First-principles data

Formula; Space group; System; Method; Remark; Result; experimental value
Nd1 O4 Sb1; P21/c; -; r²SCAN+rVV10; -; "mass per unit volume 6.92 g/cm3; formation energy ΔEcp relative to the most competing phases -62 meV per atom"; -
Cu3Ni2O5; P1; -; r²SCAN; -; "mass per unit volume 6.76 g/cm3; E_coh 4.41 eV per atom"; -
Mo3Te4; R-3; -; HSE; -; calculated band gap Eg 0.0 eV; band gap = 0 eV (hR15, a metal, no gap)
B2 Cr1 K2 O6; R-3m; -; r²SCAN+rVV10; the magnetic order is undecided; net spin moment 0.2 μB per atom; -
Ag2 Br6 Pt1; R-3; -; rev-vdW-DF2; -; formation enthalpy -0.3 eV per atom; Ag2 Br6 Pt1 (phase not stated): formation enthalpy = -398 kJ/mol (single crystal, 298 K)
Ag1 Be1 F5; P4/n; -; r²SCAN; -; net spin moment 0.0 μB per atom; -
Cu1 Eu1 P1; P63/mmc; -; r²SCAN; -; formation enthalpy -1.0 eV per atom; -
Cu1 Ge1 Sc1; P63mc; -; r²SCAN; -; "mass per unit volume 6.15 g/cm3; formation energy ΔEcp relative to the most competing phases -63 meV per atom; E_coh 4.64 eV per atom; N(EF) 0.12 per eV per atom"; -
Hf1 I6 Li2; R3; -; HSE; -; calculated band gap Eg 2.9 eV; -
Bi8 Mn7 Ni2; P-3m1; -; r²SCAN+rVV10; -; formation enthalpy 0.0 eV per atom; -
Hf4Nb2O13; P1; -; HSE; -; calculated minimum vertical gap between the valence and conduction bands 3.87 eV; -
La1 Na1 Se2; R-3m; -; r²SCAN+rVV10; -; net spin moment 0.0 μB per atom; -
K2Cu3CoS4; C222; -; r²SCAN; -; "maximum local moment m_max 2.31 μ_B; magnetisation μ0M 0.00 T; magnitude of the spin polarisation P at the Fermi energy 0.0 %; energy change from FM to the most stable non-FM ordering -41 meV per magnetic atom"; -
Eu2Cu2SiAs; Pc; -; r²SCAN; -; volume per atom 21 Å3/atom; -
Cs3 Ni1 O6; C2; -; r²SCAN+U; the magnetic order is undecided; "maximum local moment m_max 0.80 μ_B; magnetisation μ0M 0.14 T; energy change from FM to the most stable non-FM ordering 0.6 meV per magnetic atom"; -
L12 HfRh3; -; -; r²SCAN; -; volume per atom 15 Å3/atom; volume = 14.96 Å³/atom (diffraction)
Pb2 Pd1 Tl2; P4/mnc; -; r²SCAN; -; net spin moment 0.0 μB per atom; -
CsBF4; F-43m; -; GGA-PBE; -; net spin moment 0.0 μB per atom; -
Li1 Mn3 N1; Pm-3m; -; r²SCAN; -; "maximum local moment m_max 3.24 μ_B; magnetisation μ0M 0.00 T; magnitude of the spin polarisation P at the Fermi energy 0.0 %; energy change from FM to the most stable non-FM ordering -38 meV per magnetic atom"; -
CdS2; Pnnm; -; r²SCAN; -; volume per atom 22 Å3/atom; -
Cs1 Cu3 O4; Cmmm; -; GGA-PBE; -; net spin moment 0.0 μB per atom; -
Cr1 Mn1 O6 Rh2; P1; -; r²SCAN+U; -; volume per atom 10 Å3/atom; -
B2 VFe; -; without spin polarization; GGA-PBE; -; "mass per unit volume 7.55 g/cm3; E_coh 5.23 eV per atom; N(EF) 2.80 per eV per atom"; -
As2 Na1 Pt4; P42/mnm; -; r²SCAN; -; "mass per unit volume 13.07 g/cm3; formation energy ΔEcp relative to the most competing phases 72 meV per atom; E_coh 4.59 eV per atom; N(EF) 0.40 per eV per atom"; -
C9 K1; C2/m; -; r²SCAN+rVV10; -; "mass per unit volume 1.93 g/cm3; formation energy ΔEcp relative to the most competing phases 14 meV per atom; E_coh 7.06 eV per atom; N(EF) 0.23 per eV per atom"; -
LiMo2O4; Imma; -; r²SCAN+U; -; volume per atom 12 Å3/atom; -
As1 Fe1 Sc1; Pnma; -; r²SCAN; -; formation enthalpy -0.9 eV per atom; -
O2 Ti1; C2; -; r²SCANh; -; volume per atom 13 Å3/atom; O2 Ti1 (P42/mnm): volume = 10.41 Å³/atom (diffraction)
Br1 Cl3 Cs2 Mg1; Pnma; -; HSEsol; -; calculated band gap Eg 6.0 eV; -
VP2; C2/m; -; r²SCAN; -; net spin moment 0.0 μB per atom; -
Fe1 La3 Sb6; C2/m; -; r²SCAN; -; "mass per unit volume 6.78 g/cm3; formation energy ΔEcp relative to the most competing phases 38 meV per atom; E_coh 4.07 eV per atom; N(EF) 0.29 per eV per atom"; -
Eu1 Ga4; I4/mmm; -; r²SCAN; -; formation enthalpy -0.5 eV per atom; -